| Formula | Space group | Functional | Calculated E_g [eV] | experimental value |
|---|---|---|---|---|
| TiSn2O4 | P4_2/mbc | DFT-HSE06 | 1.99 | band gap = 1.5 eV (powder, surface photovoltage spectroscopy) |
| Tl4ZrTi2O8 | C2/m | r²SCANh | 3.11 | - |
| ZrCoAs | F-43m | DFT-HSE06 | 1.85 | - |
| CrMoO3 | R3c | r²SCAN+U | 1.89 | - |
| NaBiTi2O2F8 | P1 | r²SCANh | 4.82 | - |
| TlMg2SbO6 | P-1 | DFT-HSE06 | 2.82 | - |
| Ce2AuP2O | P-1 | DFT-HSE06 | 0.37 | - |
| SbOCl2 | Fddd | DD-r²SCANH with spin-orbit coupling | 2.58 | - |
| Lu4HfO8 | Cmc21 | PBE0 | 6.35 | - |
| AuSi2AsP2 | Cmc21 | HSEsol | 1.26 | - |
| Pt2TiO4 | I4_1/amd | r²SCAN+U | 0.37 | - |
| CdBe5Se6 | P2_1 | DFT-HSE06 | 3.78 | - |
| PdBi2 | P4/mmm | r²SCAN+rVV10 | 0.00 | PdBi2 (phase not stated): band gap = 0 eV (a metal, no gap) |
| CuC2N3 (copper(I) dicyanamide) | Cmcm | DD-r²SCANH with spin-orbit coupling | 4.13 | - |
| ordered Sn0.25Ge0.25Si0.5 | I-42d | DD-RSH-CAM with spin-orbit coupling | 0.87 | - |
| Pd5AgHg2 | I4/mmm | DFT-r2SCAN | 0.00 | - |